Computed values

Within LAK, NbIr (space group P4/mmm) is found to have a unit cell dimension a of 2.899 Å and a cell parameter along the c axis of 3.885 Å. As measured, it has a = 2.85, c = 3.861 Å (diffraction).
Within r2SCANh, monoclinic Ca2AlNbO6 (space group P21/c) is found to have an optical permittivity ε_opt of 4.04.
Within r2SCAN+D3, jeppeite (potassium hexatitanate) is found to have a mean atomic volume of 12.6 A^3/atom. In experiments on it, the volume is 12.73 Å³/atom (diffraction).
cubic scandium trifluoride was studied in vdW-DF3-opt2, where its unit cell dimension a equals 4.036 Å. In experiments on ScF3 (Pm-3m), a = 4.016 Å (single crystal, 300 K, synchrotron X-ray diffraction).
sillenite Bi12GeO20 was studied in r2SCAN+rVV10, where its C33 equals 140 GPa, its C44 equals 28.4 GPa and its C66 equals 28.4 GPa. In experiments on it, the C44 is 25.5 GPa (single crystal, 300 K).
Within LDA, D022 TaPd3 (space group I4/mmm) is found to have a net spin moment of 0.00 μB/atom.
Within r2SCAN0, orthorhombic strontium metatantalate (SrTa2O6) (space group Pnma) is found to have a ΔE_f of -3.33 eV/atom.
orthorhombic Ag2Nb(S2)(P2S6) (space group Pnma) was studied in B3LYP, where its mean atomic volume equals 23.5 A^3/atom. As measured, Ag2Nb(S2)(P2S6) (Pnma) has a volume of 20.92 Å³/atom (diffraction).
α-Li2IrO3 (space group C2/m) was studied in revPBE (remark: without LO-TO splitting), where its highest phonon wavenumber at q = 0 (without LO–TO splitting) equals 637 cm⁻¹. Experimentally, it has a highest zone-centre phonon of 640 cm⁻¹ (powder, micro-Raman).
monoclinic TlAsSe2 (space group P21/c) was studied in vdW-DF3-opt2, where its mean atomic volume equals 27.3 A^3/atom. In experiments on it, the volume is 27.29 Å³/atom (293 K, diffraction).
cubic calcium difluoride was studied in r2SCAN, where its ΔE_f equals -4.25 eV/atom. Measurements on it find a formation enthalpy of -4.215 eV/atom (298 K).
Within rev-vdW-DF2, KTP-type RTP is found to have a C33 of 161 GPa, a C44 of 53.5 GPa and a C66 of 44.7 GPa.
Within rev-vdW-DF2, α-sodium metathioantimonite is found to have a mean atomic volume of 23.8 A^3/atom. Experimentally, NaSbS2 (P-1) has a volume of 23.95 Å³/atom (diffraction).
Within r2SCAN, orthorhombic NaOsO3 (space group Pnma) is found to have a ΔE_f of -1.46 eV/atom.
Within HSE06, cubic europium difluoride is found to have a bulk modulus of 70 GPa. Experiment gives it a bulk modulus of 64.4 GPa (fluorite, 300 K, adiabatic, ultrasonic pulse).
rock-salt MgS (space group Fm-3m) was studied in PBE, where its ε(0) equals 16.4. As measured, MgS (Fm-3m) has a static permittivity of 11 (rock salt).
Within rVV10, full-Heusler Co2FeSi is found to have a mean atomic volume of 11.2 A^3/atom.
CsCl-type TlBr (space group Pm-3m) was studied in optB88-vdW, where its ΔE_f equals -0.89 eV/atom. When TlBr (Pm-3m) is measured, the formation enthalpy is -41.29 kcal/mol.
Within SCAN, trigonal Ba3Bi2TeO9 (space group P-3c1) is found to have a mean atomic volume of 16.4 A^3/atom. Experiment gives Ba3Bi2TeO9 (P-3c1) a volume of 16.41 Å³/atom (diffraction).
Within r2SCAN0, cubic perovskite potassium manganese trifluoride is found to have a bulk modulus of 74 GPa. In the lab, it shows a bulk modulus of 64.9 GPa (adiabatic).
rock-salt RbF (space group Fm-3m) was studied in PET-OMATPES (a learned potential that was trained on r2SCAN), at its own relaxed structure and not DFT's, where its mean atomic volume equals 22.4 A^3/atom. In the lab, RbF (Fm-3m) shows a volume of 22.43 Å³/atom (diffraction).
Within HSEsol, orthorhombic BaCoF4 (space group Cmc21) is found to have a spin magnetic moment of Co of 2.61 Bohr magnetons. In experiments on it, the ordered moment is 3.4 μB (for Co, 4.7 K).
cubic lanthanum hexaboride (LaB6) (space group Pm-3m) was studied in PBEsol, where its bulk modulus equals 181 GPa. In the lab, it shows a bulk modulus of 163.2 GPa (single crystal, 300 K, from measured elastic constants, sound velocity).
Within r2SCAN, monoclinic BaTe4O9 (space group C2/c) is found to have an E_coh of 4.07 eV/atom.